Computed values

According to optB86b-vdW, ScInO3 in R32 (+2% biaxial strain in the (0001) plane) has a directionally averaged hole effective mass (harmonic mean) of 1.532 m_0.
According to MS2, AlN has an average volume per atom of 10.5 A^3/atom. In the lab, it shows a volume of 10.43 Å³/atom (diffraction).